Os in P63/mmc, +1.6% biaxial strain in the (0001) plane, other dimensions held; r2SCAN meta-GGA; phonon contribution to the basal-plane electrical resistivity at 300 K 10.64 micro-ohm cm; ρ_ph(300 K) along c 6.412 micro-ohm cm; electron-phonon coupling strength λ 0.482; average distance an electron travels between collisions at 300 K 7.183 nm; vs experiment: unstrained Os (P63/mmc): electron–phonon coupling constant = 0.39 (by McMillan's formula, from Tc and Debye temperature, mu* = 0.13); unstrained Os (hcp, P63/mmc): resistivity = 9.09 μΩ cm (295 K); unstrained Os (hexagonal, P63/mmc): resistivity = 9.5 μΩ cm (298 K)
Nb2B in P-3m1, lattice parameters set to Nb2C values; DFT (PBEsol); phonon contribution to the basal-plane electrical resistivity at 300 K 17.68 micro-ohm cm; ρ_ph(300 K) along c 37.15 micro-ohm cm; electron-phonon coupling strength λ 0.518; average distance an electron travels between collisions at 300 K 5.015 nm
fluorite-type PtSn2 in Fm-3m, +3% uniaxial deformation along [111]; DFT (PBEsol); phonon contribution to the basal-plane electrical resistivity at 300 K 12.69 micro-ohm cm; ρ_ph(300 K) along c 12.68 micro-ohm cm; electron-phonon coupling strength λ 0.367; average distance an electron travels between collisions at 300 K 12.36 nm
Nb2Si in P-3m1; r2SCAN meta-GGA; phonon contribution to the basal-plane electrical resistivity at 300 K 14.91 micro-ohm cm; ρ_ph(300 K) along c 23.45 micro-ohm cm; electron-phonon coupling strength λ 0.442; average distance an electron travels between collisions at 300 K 7.999 nm
MoRu5 in P-6m2; DFT (PBEsol); phonon contribution to the basal-plane electrical resistivity at 300 K 11.57 micro-ohm cm; ρ_ph(300 K) along c 14.97 micro-ohm cm; electron-phonon coupling strength λ 0.600; average distance an electron travels between collisions at 300 K 5.619 nm
CaPt5 in P6/mmm; DFT (PBEsol); phonon contribution to the basal-plane electrical resistivity at 300 K 19.43 micro-ohm cm; electron-phonon coupling strength λ 0.339; average distance an electron travels between collisions at 300 K 7.909 nm
MAX-phase Ti2AlN, ε_biax = -3% in the (0001) plane, all other strains zero; DFT (PBEsol); phonon contribution to the basal-plane electrical resistivity at 300 K 13.37 micro-ohm cm; ρ_ph(300 K) along c 19.55 micro-ohm cm; electron-phonon coupling strength λ 0.229; average distance an electron travels between collisions at 300 K 10.06 nm; vs experiment: unstrained Ti2AlN (MAX phase, P63/mmc): resistivity = 25 μΩ cm (300 K, residual resistivity ratio 8.5); unstrained Ti2AlN (P63/mmc): resistivity = 34.3 μΩ cm (300 K, residual resistivity ratio 2.8)
hcp elemental magnesium, under biaxial strain of +1.5% in the (0001) plane; r2SCAN meta-GGA; phonon contribution to the basal-plane electrical resistivity at 300 K 4.519 micro-ohm cm; ρ_ph(300 K) along c 4.155 micro-ohm cm; electron-phonon coupling strength λ 0.242; average distance an electron travels between collisions at 300 K 25.64 nm; vs experiment: unstrained Mg (P63/mmc): resistivity = 4.6 μΩ cm (single crystal, in the basal plane), resistivity = 3.78 μΩ cm (single crystal, along c, at normal temperature); unstrained Mg (hcp, P63/mmc): electron–phonon coupling constant = 0.29 (tunnelling, proximity tunnel effect)
D022 tantalum trialuminide; DFT (PBEsol) (remark: doubtful); phonon contribution to the basal-plane electrical resistivity at 300 K 24.32 micro-ohm cm; ρ_ph(300 K) along c 22.45 micro-ohm cm; electron-phonon coupling strength λ 0.121; average distance an electron travels between collisions at 300 K 30.07 nm; vs experiment: resistivity = 141.9 μΩ cm
TaW2CN2 in P-6m2, lattice parameters set to TaNb2CN2 values; DFT (PBEsol); phonon contribution to the basal-plane electrical resistivity at 300 K 21.13 micro-ohm cm; ρ_ph(300 K) along c 20.12 micro-ohm cm; electron-phonon coupling strength λ 0.431; average distance an electron travels between collisions at 300 K 6.694 nm
OsO2 in P42/mnm, +3% biaxial strain in the (001) plane, other dimensions held; DFT (PBEsol) (remark: doubtful); phonon contribution to the basal-plane electrical resistivity at 300 K 56.95 micro-ohm cm; ρ_ph(300 K) along c 62.39 micro-ohm cm; electron-phonon coupling strength λ 3.288; average distance an electron travels between collisions at 300 K 4.811 nm; vs experiment: unstrained OsO2 (P42/mnm): resistivity = 60 μΩ cm (single crystal, 300 K, approximate value), resistivity = 16 μΩ cm (single crystal, 295 K)
anti-NiAs-type niobium(III) nitride, ε_biax = +2% in the (0001) plane, all other strains zero; r2SCAN meta-GGA; phonon contribution to the basal-plane electrical resistivity at 300 K 22.33 micro-ohm cm; ρ_ph(300 K) along c 17.59 micro-ohm cm; electron-phonon coupling strength λ 0.210; average distance an electron travels between collisions at 300 K 13.02 nm; vs experiment: unstrained NbN (cubic, Fm-3m): resistivity = 58 μΩ cm; unstrained NbN (phase not stated): resistivity = 58 μΩ cm, electron–phonon coupling constant = 0.95 (femtosecond pump-probe reflectivity)